First-principles data

[r2SCAN] Ca₃N₂ (space group P3̄m1, trigonal): volume per atom = 17.1 Å3/atom
[HSE06] TiSnO₄ (space group P4̄2₁m, tetragonal): volume per atom = 11.2 Å3/atom
[r2SCAN] La₂Zn₆Ge₃ (space group P6̄2m, hexagonal): volume per atom = 19.1 Å3/atom; vs experimental value: volume 19.41 Å³/atom (diffraction)
[r2SCAN] Ti3P-type Nb₃Si: volume per atom = 17.0 Å3/atom; vs experimental value: volume 16.95 Å³/atom (diffraction)